Calculations on the barium lutetium niobium oxide Ba₂LuNbO₆ (I4/m) (ion: Mn4+) with a hybrid's calculation of manganese's light (HSE06 ΔSCF on r²SCAN+U's structure, scaled to measurement) yield a Mn⁴⁺ ²E emission energy of 1.84 eV.